CH4O2N2 (P212121): theory against experiment

Volume: calculated: r²SCAN+D4 8.02 Å³/atom; r²SCAN+rVV10 7.93 Å³/atom | experiment: 8.18 Å³/atom (100 K, diffraction)